First-principles data

[PET-OMat-S (machine-learned potential)] NaLi2Ce3S6 in #12: bulk elastic modulus = 35 GPa
[hybrid DFT (HSE06)] SiH4 (silane) in #15, under 8 GPa pressure: calculated lowest direct bandgap = 6.139 eV
[rVV10] Li2TeI6 in P-31m: mh* (harmonic average over directions) = 0.974 m_0, isotropic shear modulus μ (Hill approximation) = 8.01 GPa, isotropic Young's modulus in the Voigt–Reuss–Hill (VRH) scheme = 20.65 GPa, elastic stiffness constant C11 = 35.60 GPa, elastic stiffness constant C12 = 10.80 GPa
[DFT (LDA)] ZnInGaTe4 in #82: ΔHf = -0.32 eV per atom
[DFT (PBEsol)] SrCaIr4Ge4 in Cmmm, +1% biaxial strain in the (001) plane: minimum optical phonon frequency ω_min at the Γ point (imaginary modes negative) = 74.70 cm-1
[hybrid DFT (HSE06)] ordered ScGa0.5Al0.5 in #225: ν_VRH = 0.272
[DFT (r2SCAN)] 2-manganese tetraphosphide in #2: V/N = 14.5 Å^3/atom; vs observed: volume = 14.61 Å³/atom (diffraction)
[DFT (LDA)] MgTi3C in #221: V/N = 14.6 Å^3/atom
[hybrid DFT (HSE06)] chalcopyrite zinc germanium arsenide, uniaxially strained by -2% along [100]: length of lattice vector c = 11.29 angstrom, D_calc = 5.285 g/cm3, mean distance to the closest neighbouring atom = 2.443 angstrom, minimum distance from Zn to its nearest neighbors = 2.460 angstrom, largest Zn–ligand distance in the first coordination shell = 2.461 angstrom, mean transverse normal strain = 0.636 %; vs observed: unstrained ZnGeAs2 (chalcopyrite, I-42d): a = 5.67, c = 11.14 Å, density = 5.32 g/cm³
[GW (G0W0@HSE06)] KMg4Sb3 in #123, under 2 GPa pressure: calculated lowest direct bandgap = 1.537 eV
[hybrid DFT (HSE06)] BaAlIn3 in #107: average DOS within approximately ±0.2 eV of the Fermi level = 0.216 states/eV per atom
[DFT (PBEsol)] LiZn2GaSe4 in #121: ΔHf = -0.77 eV per atom
[DFT (PBEsol)] VRh in #65 (remark: without LO-TO splitting): ω_max(Γ) = 313 cm-1
[HISS] VSb2 (vanadium diantimonide) in #140, (110)-plane biaxial strain: -3%, cell clamped out of plane: average DOS within approximately ±0.2 eV of the Fermi level = 0.350 states/eV per atom, strain-induced change in total energy = 36.22 meV/atom, average in-plane normal stress (+ tensile, − compressive) = -10.85 GPa
[optB88-vdW] Sc2SnSe in R-3m (remark: doubtful: it relaxed to a cell whose proportions differ from the given one's by over 8%): average DOS within approximately ±0.2 eV of the Fermi level = 0.482 states/eV per atom, mean carrier speed at the Fermi energy = 3.459 10⁵ m/s
[hybrid DFT (HSE06)] AuInSe4 in C2/m (remark: doubtful: it relaxed to a cell whose proportions differ from the given one's by over 8%; without LO-TO splitting): ω_max(Γ) = 233 cm-1